compound, space group, case, method, remark, result, experimental value
Hf2WCrN2, P4mm, -, r2SCAN, -, D(E) averaged from about 0.2 eV below to about 0.2 eV above EF 0.382 states/eV per atom, -
anti-NiAs-type niobium(III) nitride, -, "biaxial ε∥ = +3%, (0001) plane", r2SCAN, -, D(E) averaged from about 0.2 eV below to about 0.2 eV above EF 0.213 states/eV per atom; ⟨vF⟩ 4.721 10⁵ m/s; strain energy 41.56 meV per atom; mean in-plane stress (negative in compression) 20.07 GPa, -
ordered Hf0.5Zr0.25Ti0.25Si, Pm, "biaxial ε∥ = -1.5%, (100) plane", PBEsol, -, D(E) averaged from about 0.2 eV below to about 0.2 eV above EF 0.276 states/eV per atom; strain energy 8.131 meV per atom; mean in-plane stress (negative in compression) -5.325 GPa, -
BaZrIn6, P4/mmm, uniaxial [001] strain of -1%, revPBE, -, D(E) averaged from about 0.2 eV below to about 0.2 eV above EF 0.573 states/eV per atom; strain energy 0.489 meV per atom; tension-positive uniaxial stress -0.475 GPa, -
NbSnPtS6, Cm, "biaxial ε∥ = -2.4%, (010) plane", PBE+D3(BJ), -, D(E) averaged from about 0.2 eV below to about 0.2 eV above EF 0.417 states/eV per atom; strain energy 6.901 meV per atom; mean in-plane stress (negative in compression) -2.198 GPa, -
ordered AuCl0.5Br0.5, R-3m, -, r2SCAN+SOC, -, D(E) averaged from about 0.2 eV below to about 0.2 eV above EF 0.259 states/eV per atom; ⟨vF⟩ 3.819 10⁵ m/s, -
epsilon-FeSi-type nickel monosilicide, -, -, LDA, -, D(E) averaged from about 0.2 eV below to about 0.2 eV above EF 0.321 states/eV per atom, -
TiNbN2, P4/mmm, "uniaxially strained by +1% along [001], zero transverse strain", r2SCAN, -, D(E) averaged from about 0.2 eV below to about 0.2 eV above EF 0.429 states/eV per atom; ⟨vF⟩ 8.442 10⁵ m/s, -
TiPbCSn, P3m1, at 1 GPa, PBEsol, -, D(E) averaged from about 0.2 eV below to about 0.2 eV above EF 0.771 states/eV per atom; spin polarisation in the vicinity of the Fermi level -9.20 %; largest local magnetic moment (spin contribution) 0.853 Bohr magnetons, -
Rh (metallic rhodium), Fm-3m, -, PBEsol, -, D(E) averaged from about 0.2 eV below to about 0.2 eV above EF 1.286 states/eV per atom; ⟨vF⟩ 6.145 10⁵ m/s, -
Pd, Fm-3m, -, r2SCAN+rVV10, -, D(E) averaged from about 0.2 eV below to about 0.2 eV above EF 2.052 states/eV per atom; ⟨vF⟩ 2.926 10⁵ m/s; GH 44.36 GPa; E_Hill 123.8 GPa; stiffness matrix element C11 228.8 GPa; stiffness matrix element C12 179.6 GPa, "shear modulus 44 GPa (ultrasonic pulse-echo overlap), Young's modulus 123 GPa (fcc), C11 227 GPa (single crystal), C12 176.1 GPa (fcc, 0 K)"
ScNbCS, R3m, -, LAK, -, D(E) averaged from about 0.2 eV below to about 0.2 eV above EF 0.263 states/eV per atom; ⟨vF⟩ 3.223 10⁵ m/s, -
SnGe5Si2, R3m, at 4.5 GPa, GFN1-xTB (tight binding), -, D(E) averaged from about 0.2 eV below to about 0.2 eV above EF 0.072 states/eV per atom, -
CrWN2, Pmm2, "uniaxially strained by +2% along [010], zero transverse strain", PBE, -, D(E) averaged from about 0.2 eV below to about 0.2 eV above EF 0.678 states/eV per atom; ⟨vF⟩ 3.172 10⁵ m/s; strain energy 7.622 meV per atom; tension-positive uniaxial stress 12.59 GPa, -
VWN2, Imm2, -2% uniaxial strain along [100], PBEsol, -, D(E) averaged from about 0.2 eV below to about 0.2 eV above EF 0.480 states/eV per atom; ⟨vF⟩ 4.298 10⁵ m/s; strain energy 7.745 meV per atom; tension-positive uniaxial stress -13.66 GPa, -
ordered Si0.5Ge0.3Sn0.2, R3m, "(0001) biaxial strain, ε∥ = +1.5%, ε⊥ = 0", r2SCAN+rVV10, -, D(E) averaged from about 0.2 eV below to about 0.2 eV above EF 0.032 states/eV per atom, -
ZrTaTi2Si4, Pmm2, at 9 GPa, revTPSS, -, D(E) averaged from about 0.2 eV below to about 0.2 eV above EF 0.497 states/eV per atom, -
WSiC2, P63mc, "biaxial ε∥ = -1%, (0001) plane", PBE, -, D(E) averaged from about 0.2 eV below to about 0.2 eV above EF 0.387 states/eV per atom; strain energy 3.729 meV per atom; mean in-plane stress (negative in compression) -5.091 GPa, -
Mn3Fe4Co, C2/m, "uniaxially strained by +2% along [100], zero transverse strain", PBEsol, doubtful, D(E) averaged from about 0.2 eV below to about 0.2 eV above EF 0.983 states/eV per atom; spin polarisation in the vicinity of the Fermi level 43.91 %; largest local magnetic moment (spin contribution) 2.397 Bohr magnetons; strain energy 5.284 meV per atom; tension-positive uniaxial stress 7.545 GPa, -
TiHfCN, R3m, -, MS2, -, D(E) averaged from about 0.2 eV below to about 0.2 eV above EF 0.276 states/eV per atom; ⟨vF⟩ 7.179 10⁵ m/s, -
VWS3Se, P3m1, -, SCAN, -, D(E) averaged from about 0.2 eV below to about 0.2 eV above EF 0.182 states/eV per atom; spin polarisation in the vicinity of the Fermi level -55.65 %; largest local magnetic moment (spin contribution) 0.977 Bohr magnetons, -
Pd3In2PCl, R3m, at 7.5 GPa, PBEsol, -, D(E) averaged from about 0.2 eV below to about 0.2 eV above EF 0.352 states/eV per atom, -
AuO2 (gold dioxide), Cmcm, uniaxial [100] strain of +0.8%, PBE+D4, -, D(E) averaged from about 0.2 eV below to about 0.2 eV above EF 0.772 states/eV per atom, -
ordered Hf0.5Zr0.5N, P-6m2, "(11-20) biaxial strain, ε∥ = +3%, ε⊥ = 0", PBE, -, D(E) averaged from about 0.2 eV below to about 0.2 eV above EF 0.300 states/eV per atom; mean in-plane stress (negative in compression) 16.05 GPa, -
GeSi3C6, Cm, -, PBE+D3, -, D(E) averaged from about 0.2 eV below to about 0.2 eV above EF 0.101 states/eV per atom, -
SrEu3O4, Pm-3m, -, PBEsol+U, -, D(E) averaged from about 0.2 eV below to about 0.2 eV above EF 0.047 states/eV per atom; spin polarisation in the vicinity of the Fermi level 99.99 %; largest local magnetic moment (spin contribution) 6.725 Bohr magnetons, -
CsCl-type TiRu, -, uniaxial [001] strain of +1%, LDA, -, D(E) averaged from about 0.2 eV below to about 0.2 eV above EF 0.272 states/eV per atom; ⟨vF⟩ 6.742 10⁵ m/s; strain energy 1.558 meV per atom; tension-positive uniaxial stress 3.603 GPa, -
CaTiAsCl, Pmm2, -, revPBE, -, D(E) averaged from about 0.2 eV below to about 0.2 eV above EF 0.523 states/eV per atom; ⟨vF⟩ 2.571 10⁵ m/s; spin polarisation in the vicinity of the Fermi level 86.43 %; largest local magnetic moment (spin contribution) 1.710 Bohr magnetons, -
ordered Mn3In0.5Ga0.5C, Fm-3m, ferromagnetic, PBEsol, -, D(E) averaged from about 0.2 eV below to about 0.2 eV above EF 0.787 states/eV per atom; spin polarisation in the vicinity of the Fermi level -39.10 %; largest local magnetic moment (spin contribution) 1.397 Bohr magnetons, -
VW2CN2, P3m1, lattice fixed to that of NbW2CN2, WC, -, D(E) averaged from about 0.2 eV below to about 0.2 eV above EF 0.383 states/eV per atom, -
Ca2TiBiO6, Fm-3m, -, r2SCAN, -, D(E) averaged from about 0.2 eV below to about 0.2 eV above EF 0.180 states/eV per atom, -
SrAl2Si2, P-3m1, P = 1 GPa, TPSS, -, D(E) averaged from about 0.2 eV below to about 0.2 eV above EF 0.133 states/eV per atom, -